DFT results

Calculations on tetragonal ZrHfSi₂O₈ (I-4m2) ((110) biaxial strain, ε = -2%) with DFT (PBEsol) yield a volume of 10.6 Å³/atom. Calculations on cubic SnSi₇ (P-43m) ((001) biaxial strain, ε = +1%) with optB88-vdW yield a volume of 22.4 Å³/atom. Calculations on orthorhombic Sc₂YN₃ (Immm) (at 8 GPa) with rev-vdW-DF2 yield a volume of 12.0 Å³/atom. With DFT (PBE), we obtain for triclinic AlGa₄AsPSb₃ (P1) (P1-ordered, unlike-pair fraction 80%) a volume of 26.6 Å³/atom. With DFT (PBEsol), we obtain for cubic antimony tetroxide (SbO₂) (Fm-3m) a volume of 12.0 Å³/atom. In the lab, SbO2 (Pna21) shows a volume of 12.83 Å³/atom (diffraction). With r2SCAN meta-GGA, we obtain for TiGe2O6 (C2) a volume of 15.1 Å³/atom. With DFT (PBEsol), we obtain for trigonal K₂BaS₂ (P-3m1) a volume of 31.7 Å³/atom. With MACE-MPA-0 (machine-learned potential), we obtain for trigonal W₂HfCN₂ (P-3m1) a volume of 10.9 Å³/atom. With r2SCAN meta-GGA, we obtain for rock-salt hafnium nitride ((001) biaxial strain, ε = +1.5%) a volume of 11.8 Å³/atom. As measured, unstrained HfN (Fm-3m) has a volume of 11.53 Å³/atom (diffraction). With DFT (PBEsol), we obtain for cubic TiZrSrBaO₆ (F-43m) a volume of 13.2 Å³/atom. With DFT (PBEsol), we obtain for orthorhombic Sn₂MgO₅ (Cmcm) (at 5 GPa) a volume of 12.7 Å³/atom. Calculations on B2NAs (P-6m2) with r2SCAN+rVV10 yield a volume of 13.5 Å³/atom. With DFT (PBEsol), we obtain for rhombohedral Ga₅P₄As (R3m) a volume of 21.0 Å³/atom. With PET-OMat-S (machine-learned potential), we obtain for orthorhombic TaZrSi₄ (F222) a volume of 15.6 Å³/atom. Calculations on Ta3Nb4N7 (I4/mmm) (-1% biaxial strain in the (001) plane) with MACE-MPA-0 (machine-learned potential) yield a volume of 10.9 Å³/atom. With DFT (PBEsol), we obtain for monoclinic VHfO₄ (P2₁/c) a volume of 11.0 Å³/atom.